Calculated properties

Calculations on CrRh₂Pt [#12] with PBEsol yield a magnetic moment per atom of 0.4 μ_B/atom.
In experiments on CrSi2 (P6422), the volume is 12.02 Å³/atom (diffraction). Calculations on CrSi₂ [#70] with r2SCAN+rVV10 yield an average volume per atom of 12 Å³/atom.
Calculations on MnPd5 [Cmmm] with mBEEF yield a density of states N(E) averaged over approximately E_F ± 0.2 eV of 0.678 states/eV per atom, a near-E_F spin polarization of -22.10 % and a largest local magnetic moment (spin contribution) of 4.206 Bohr magnetons.
With revTPSS, we obtain for BaScAl [#129] a formation energy from the elements of -0.1 eV/atom.
Experimentally, La2CuO4 (I4/mmm) has a = 3.79, c = 13.19 Å (K2NiF4 type, oxygen excess delta, non-superconducting). Experimentally, La2CuO4 (Cmce) has a density of 7.03 g/cm³ (single crystal, annealed in N2). Calculations on T′-La₂CuO₄ with r2SCAN yield a unit cell dimension a of 3.991 Å, a lattice constant c of 12.62 Å, a volumetric mass density of 6.695 g/cm³, an avg. NN distance r_NN of 2.211 Å, a distance from copper to the closest atom in its first coordination shell of 1.996 Å and a maximum first-shell Cu–neighbour separation r_max of 1.996 Å.
With PBEsol, we obtain for HfTiGa2Sb2 [Imma] a bulk modulus B of 99 GPa.
With SevenNet-0 (machine-learned potential), we obtain for Pd₂B [#12] (remark: doubtful: it relaxed to a cell whose proportions differ from the given one's by over 8%; without LO-TO splitting) a highest-frequency Γ mode without LO–TO splitting of 523 cm⁻¹.
Calculations on Lu₃TaN₄ [#65] with optB88-vdW yield a formation energy from the elements of -1.9 eV/atom.
With r2SCAN, we obtain for ordered Au₂Te₀.₅Se₂.₅ [#87] (lattice fixed to that of Ag₄TeSe₅) a density of states N(E) averaged over approximately E_F ± 0.2 eV of 0.445 states/eV per atom.
With r2SCAN, we obtain for TiNbC [#8] (remark: doubtful: the cell and its end members may not have kept one structure) a ΔE_mix vs. P3̄m1 Nb₂C and P3̄m1 Ti₂C of -2.157 meV/atom.
Calculations on In₃Te [#166] with LAK yield an average volume per atom of 34 Å³/atom.
Calculations on Pb₂Zn₃S₂Te₃ [#160] with PBEsol (remark: without LO-TO splitting) yield a highest-frequency Γ mode without LO–TO splitting of 294 cm⁻¹.
With r2SCAN, we obtain for In₆NP₄As [#156] (at 0.5 gigapascals) a unit cell dimension a of 4.088 Å, a lattice constant c of 20.11 Å, a volumetric mass density of 5.145 g/cm³, an avg. NN distance r_NN of 2.463 Å, a distance from indium to the closest atom in its first coordination shell of 2.170 Å and a maximum first-shell In–neighbour separation r_max of 2.634 Å.
With PBEsol, we obtain for WMoRhAl₉ [#149] an average volume per atom of 15 Å³/atom.
Calculations on ordered In₀.₇₅Al₀.₂₅P₀.₅Sb₀.₅ [#156] with r2SCAN yield a formation energy from the elements of -0.3 eV/atom.
Calculations on KNaTeBr₆ [#149] (under uniaxial strain of -0.5% in the [112̄0] direction) with r2SCAN yield a calculated energy band gap of 2.8 eV.
Calculations on Co₉Ni₂Ir [#189] with PBEsol yield a ΔE_mix vs. P6̄m2 Co₃Ni and P6̄m2 Co₃Ir of -17.39 meV/atom, an isotropic Poisson ratio (VRH) of 0.298, an aggregate compressional wave velocity V_P of 6.101 km/s, a polycrystalline transverse sound velocity of 3.271 km/s and a θ_D from elastic constants of 492.5 K.
Calculations on ordered Cd₀.₄Hg₀.₄Zn₀.₂Se [#8] (ε_biax = +1.5% in the (001) plane, all other strains zero) with LDA yield an elastic strain energy of 4.839 meV/atom and an average of the two in-plane principal stresses (tension taken as positive) of 1.864 GPa.
With r2SCAN, we obtain for PbZn₅S₄Te₂ [#8] (remark: without LO-TO splitting) a highest-frequency Γ mode without LO–TO splitting of 325 cm⁻¹.
Calculations on TaWMo₂P₄ [#25] with HSE06 (remark: doubtful: it includes the strain energy of another functional's geometry) yield a formation energy from the elements of -0.7 eV/atom.
In experiments on BaFBr (P4/nmm), the density is 4.96 g/cm³ (tetragonal) and a = 4.508 Å. Calculations on PbFCl-type BaFBr with r2SCAN yield a volumetric mass density of 5.144 g/cm³, an avg. NN distance r_NN of 2.917 Å, a unit cell dimension a of 4.522 Å, a lattice constant c of 7.457 Å and a mean Ba-site bond distance (CN = 4) of 2.670 Å.
Experimentally, Zn2V2O7 (C2/c) has a = 7.434, b = 8.325, c = 10.095 Å (powder X-ray diffraction, on the paper's own axes). With r2SCAN, we obtain for α-Zn₂V₂O₇ (under uniaxial strain of -1% in the [001] direction) a unit cell dimension a of 7.474 Å, a b-axis lattice constant of 8.300 Å, a lattice constant c of 9.997 Å, a volumetric mass density of 3.965 g/cm³, an avg. NN distance r_NN of 1.740 Å and a distance from zinc to the closest atom in its first coordination shell of 1.940 Å.
Calculations on KNa₂VO₄ [#121] (at 5 gigapascals) with r2SCAN yield an average volume per atom of 14 Å³/atom.
Calculations on Mg₂YSi₂ [#139] with PET-MAD-S 1.6 (machine-learned potential) yield a formation energy from the elements of -0.4 eV/atom.